Co5Ni in P4/mmm by SevenNet-0 (machine-learned potential) => atomic volume 10.8 Å^3/atom
AlSb in P63/mmc, +2% biaxial strain in the (0001) plane, other dimensions held by DFT (PBEsol) => wavenumber of the lowest-lying optical phonon at the Brillouin zone centre (negative if imaginary) 99.43 cm-1
RuNiGaAl in Pmmm by DFT (PBEsol) => intrinsic resistivity at 300 K 6.8 μΩ·cm
CaZn$_2$SeO$_6$ in R$\bar{3}$, keeping the CaZn$_2$TeO$_6$ lattice by GAM => direction-averaged optical dielectric constant 4.008, mean long-wavelength refractive index 2.002, birefringence n$_∥$ − n$_⊥$ relative to the optic axis -0.168
Mg2ZnIn2Se6 in P1 by DFT (PBEsol) (remark: doubtful) => static k value 10.1
K$_4$Be$_4$AsP$_3$ in Imm2 by HSE06 hybrid DFT => formation energy from the elements -0.49 eV atom⁻¹
CdZn$_2$S$_3$ in P3m1, pressure: 1.5 GPa by Stillinger-Weber (force field) (remark: without LO-TO splitting) => highest Γ-point phonon frequency 465 cm-1
C54 titanium disilicide in Fddd by MACE-MPA-0 (machine-learned potential) => atomic volume 14.0 Å^3/atom [expt.: volume 14.14 Å³/atom (diffraction)]
LaHfCu$_2$ in P4/mmm by PET-OMat-S (machine-learned potential) => modulus of rigidity (Hill average) 26.08 GPa, Young's modulus (Voigt–Reuss–Hill average) 70.31 GPa, C$_{11}$ 99.20 GPa, C$_{12}$ 64.88 GPa, C$_{13}$ 61.81 GPa, C$_{33}$ 120.7 GPa
CsRb2MgBr5 in Immm by DFT (PBEsol) => bulk modulus K 16 GPa
Hg$_4$ZnS$_2$Te$_3$ in R3m, keeping the Cd$_4$ZnS$_2$Te$_3$ lattice by PET-MAD-S 1.6 (machine-learned potential) => wavenumber of the lowest-lying optical phonon at the Brillouin zone centre (negative if imaginary) 16.06 cm-1
ScIn$_2$GaN$_4$ in C2/m by RPA@r²SCAN => formation energy from the elements -0.45 eV atom⁻¹